With LDA, we obtain for cubic perovskite SZO a shear modulus (Hill average) of 102.1 GPa, a Young's modulus (Hill average) of 257.4 GPa, an elastic constant C11 of 387.9 GPa, an elastic constant C12 of 75.01 GPa and an elastic constant C44 of 76.18 GPa. Measurements on SrZrO3 (perovskite, Pnma) find a Young's modulus of 170 GPa.
Calculations on Nb2Si3C5 [R3m] with MACE-MPA-0 (machine-learned potential) yield a shear modulus (Hill average) of 37.64 GPa, a Young's modulus (Hill average) of 105.8 GPa, an elastic constant C11 of 296.2 GPa, an elastic constant C12 of 118.7 GPa, an elastic constant C13 of 118.1 GPa and an elastic constant C33 of 385.7 GPa.
With PBE, we obtain for ordered In0.5Ga0.5P [P-4m2] (same cell size and shape as InGaAs2) a shear modulus (Hill average) of 32.20 GPa, a Young's modulus (Hill average) of 71.82 GPa, an elastic constant C11 of 78.29 GPa, an elastic constant C12 of 1.46 GPa, an elastic constant C13 of 13.69 GPa and an elastic constant C33 of 65.69 GPa.
With SevenNet-l3i5 (machine-learned potential), we obtain for PtCoSi2 [P21/m] a shear modulus (Hill average) of 50.37 GPa and a Young's modulus (Hill average) of 138.0 GPa.
With PET-OMAD-S (machine-learned potential), we obtain for Pb3S2Se [I4/mmm] a shear modulus (Hill average) of 23.88 GPa, a Young's modulus (Hill average) of 62.01 GPa, an elastic constant C11 of 83.05 GPa, an elastic constant C12 of 59.77 GPa, an elastic constant C13 of 11.12 GPa and an elastic constant C33 of 131.3 GPa.
Calculations on HgCd2SeTe2 [I-4m2] with PET-OMAD-S (machine-learned potential) yield a shear modulus (Hill average) of 12.36 GPa, a Young's modulus (Hill average) of 33.87 GPa, an elastic constant C11 of 65.11 GPa, an elastic constant C12 of 26.86 GPa, an elastic constant C13 of 38.77 GPa and an elastic constant C33 of 50.70 GPa.
With LAK, we obtain for zinc-blende gallium nitride [F-43m] a shear modulus (Hill average) of 88.87 GPa, a Young's modulus (Hill average) of 227.2 GPa, an elastic constant C11 of 229.2 GPa, an elastic constant C12 of 141.6 GPa and an elastic constant C44 of 142.2 GPa. Experiment gives GaN (F-43m) a C11 of 285 GPa (4.7 K, picosecond acoustics). Experiment gives GaN (F-43m) a Young's modulus of 293 GPa (film, Berkovich nanoindentation), a C12 of 149 GPa (film, 515 nm, 295 K, surface Brillouin scattering) and a C44 of 157.7 GPa (film, 515 nm, 295 K, surface Brillouin scattering). Experiment gives GaN (P63mc) a shear modulus of 118 GPa.
Calculations on PtCu4 [Immm] with MACE-MPA-0 (machine-learned potential) yield a shear modulus (Hill average) of 55.26 GPa and a Young's modulus (Hill average) of 148.3 GPa.
With Buckingham (force field), we obtain for rutile TiO2 [P42/mnm] a shear modulus (Hill average) of 116.5 GPa, a Young's modulus (Hill average) of 300.3 GPa and a Poisson's ratio (Hill average) of 0.289. Experiment gives TiO2 (P42/mnm) a shear modulus of 115 GPa (rutile), a Young's modulus of 284.2 GPa (rutile, polycrystal, 298 K) and a Poisson's ratio of 0.27 (rutile, isotropic average).
With PET-OMAD-S (machine-learned potential), we obtain for LuIn3 [Pm-3m] a shear modulus (Hill average) of 19.61 GPa, a Young's modulus (Hill average) of 53.28 GPa, an elastic constant C11 of 80.59 GPa, an elastic constant C12 of 53.88 GPa, an elastic constant C44 of 25.37 GPa and a Poisson's ratio (Hill average) of 0.358.
Calculations on NaPt2S3 [R-3m] with PET-OMAD-S (machine-learned potential) yield a shear modulus (Hill average) of 16.66 GPa, a Young's modulus (Hill average) of 43.33 GPa, an elastic constant C11 of 92.85 GPa, an elastic constant C12 of 33.35 GPa, an elastic constant C13 of 19.60 GPa and an elastic constant C33 of 36.41 GPa.
With WC, we obtain for ordered Mg0.75Zn0.25O [P4/mmm] a shear modulus (Hill average) of 109.5 GPa, a Young's modulus (Hill average) of 269.0 GPa and an energy relative to the Pm-3m structure of 2.70 meV/atom.
Calculations on Sc6GaTe2 [P-62m] with SevenNet-l3i5 (machine-learned potential) yield a shear modulus (Hill average) of 24.13 GPa, a Young's modulus (Hill average) of 65.15 GPa, an elastic constant C11 of 101.2 GPa, an elastic constant C12 of 65.32 GPa, an elastic constant C13 of 53.55 GPa and an elastic constant C33 of 104.5 GPa.
With MACE-MPA-0 (machine-learned potential), we obtain for MgCd3Se4 [P3m1] a shear modulus (Hill average) of 14.06 GPa, a Young's modulus (Hill average) of 37.80 GPa, an elastic constant C11 of 60.33 GPa, an elastic constant C12 of 34.11 GPa, an elastic constant C13 of 26.65 GPa and an elastic constant C33 of 69.27 GPa.
With LDA, we obtain for GeSb4Se4 [P-3m1] (remark: doubtful) a shear modulus (Hill average) of 32.30 GPa, a Young's modulus (Hill average) of 79.87 GPa, an elastic constant C11 of 108.2 GPa, an elastic constant C12 of 28.45 GPa, an elastic constant C13 of 34.22 GPa and an elastic constant C33 of 59.63 GPa.
With MACE-MPA-0 (machine-learned potential), we obtain for ordered CuS0.75Se0.25 [P3m1] a shear modulus (Hill average) of 19.55 GPa, a Young's modulus (Hill average) of 53.69 GPa, an elastic constant C11 of 96.00 GPa, an elastic constant C12 of 60.72 GPa, an elastic constant C13 of 51.73 GPa and an elastic constant C33 of 116.1 GPa.